Computed values

Nb5TaN6 (space group C2/m), +2% biaxial (001) strain at constant perpendicular cell length / PBEsol (remark: doubtful) / E_strain: 20.43 meV atom⁻¹
GaInY6N8 (space group C2/m) / LDA / mean atomic volume: 13.2 Å³/atom
Pt3TiSi3Ge (space group Pm), +1% axial strain in the [010] direction / PBEsol / electronic density of states near the Fermi level (within about 0.2 eV): 0.551 states/eV per atom / E_strain: 0.516 meV atom⁻¹ / stress along the uniaxial loading direction (positive for tension): 1.123 GPa
BiAlO3 (space group R-3), +2.4% isotropic strain within the (0001) plane / MACE-MPA-0+D3(BJ) (machine-learned potential) (remark: without LO-TO splitting) / highest optical phonon frequency at Γ: 653 1/cm
MoWO6 (space group P4mm) / PW91 (remark: without LO-TO splitting) / highest optical phonon frequency at Γ: 995 1/cm
4H-Si (space group P63/mmc), +1% biaxial strain in the (11-20) plane / PBE0 / computed band-gap energy: 1.73 eV [expt.: unstrained Si (diamond cubic, Fd-3m): band gap 1.1 eV]
AlCuAg (space group P3m1), +2.4% axial strain in the [0001] direction / PET-OMAD-S (machine-learned potential) / E_strain: 4.655 meV atom⁻¹ / stress along the uniaxial loading direction (positive for tension): 4.306 GPa
SiGe (space group R3m) / GW (G0W0@PBE) / computed minimum direct band gap: 0.893 eV
RuCoGa2 (space group Fm-3m) / PBEsol (remark: doubtful) / electronic density of states near the Fermi level (within about 0.2 eV): 0.408 states/eV per atom
Zn3CdO4 (space group Cm), P1 ordering, 46% unlike pairs / SevenNet-0+D3(BJ) (machine-learned potential) / bulk modulus K: 128 GPa
AlP3N4 (space group P-6m2) / PBE+D3(BJ) / electronic density of states near the Fermi level (within about 0.2 eV): 0.259 states/eV per atom
PbAgCoFe (space group F-43m), lattice parameters set to FeCoCuPb values / WC / net magnetization: 1.01 μB per atom
SnNbBa2O6 (space group I4/m) / MACE-MPA-0 (machine-learned potential) / elastic stiffness c44: 67.49 GPa / ν_VRH: 0.174 / polycrystalline longitudinal elastic wave velocity v_l: 5.248 km/s / polycrystalline shear wave velocity: 3.296 km/s / θ_D from elastic constants: 439.6 K
Pb2ZrNbO6 (space group Fm-3m), +1.6% biaxial strain in the (001) plane / PBEsol / electronic density of states near the Fermi level (within about 0.2 eV): 0.383 states/eV per atom / E_strain: 7.298 meV atom⁻¹ / half-trace of the in-plane stress tensor (compression negative): 5.464 GPa
WSnYbO6 (space group P4mm) / WC (remark: doubtful) / electronic density of states near the Fermi level (within about 0.2 eV): 0.615 states/eV per atom
GaInBi2O6 (space group P-6m2), 3 GPa / HSE06@PBE / computed band-gap energy: 2.30 eV